When LiBeBO3 [P-6c2, hexagonal] is calculated with hybrid DFT (HSE06), the theoretical band gap is 6.6 eV.
We ran hybrid DFT (HSE06) on Tl2PtI6 [P21/c, monoclinic] and found that its theoretical band gap is 1.3 eV.
We ran DFT (r2SCAN) on CoBeAl [I4mm] and found that its theoretical band gap is 0.0 eV.
When Sr3In2As4 [Pnnm, orthorhombic] is calculated with hybrid DFT (HSE06), the theoretical band gap is 0.8 eV.
We ran GW (G0W0 from r2SCAN) on half-Heusler ZrIrSb (start: r²SCAN) and found that its theoretical band gap is 1.9 eV. When it is measured, the optical gap is 1.9 eV (diffuse reflectance).
When NaNH2 [I-4] is calculated with hybrid DFT (HSE06), the theoretical band gap is 3.1 eV.
When Mn3NiZnGa [Immm] is calculated with DFT (r2SCAN), the theoretical band gap is 0.0 eV.
We ran hybrid DFT (HSE06) on TlV2O5 [Cc, monoclinic] and found that its theoretical band gap is 2.9 eV.